hybrid DFT (HSE06) run on wakefieldite (yttrium vanadate), sheared by +1.5% between the [001] and [100] axes finished: computed energy band gap = 4.6 eV; vs lab value: unstrained YVO4 (I41/amd): optical gap = 4.0 eV (approximate absorption edge)
DFT-PBEsol run on Mg2Cd4S3Se3 (space group P3m1), at 3 GPa finished: computed energy band gap = 1.1 eV
GW (G₀W₀@HSE06) run on RbMgAgTe2 (space group I-4m2), uniaxial strain ∥ [001]: -0.5% finished: computed energy band gap = 2.8 eV
DSH run on MgInCl3 (space group Pm-3m) finished: computed energy band gap = 5.2 eV
hybrid DFT (HSE06) run on TaVB4 (space group P6/mmm), same cell size and shape as ScVB4 finished: computed energy band gap = 0.0 eV
HSEsol run on TaNbCu3Al3 (space group P4mm), +3% biaxial strain parallel to (001) finished: computed energy band gap = 0.0 eV
DD-r2SCANH+SOC run on Sc2O3 (scandium(III) oxide) (space group R-3) finished: computed energy band gap = 6.9 eV; vs lab value: Sc2O3 (Ia-3): optical gap = 5.65 eV (polycrystal, Tauc analysis of the UV absorption edge)
HISS+SOC run on rock-salt HfN (space group Fm-3m), -2.4% uniaxial strain along [111] finished: computed energy band gap = 0.0 eV; vs lab value: unstrained HfN (Fm-3m): band gap = 0 eV (a metal, no gap)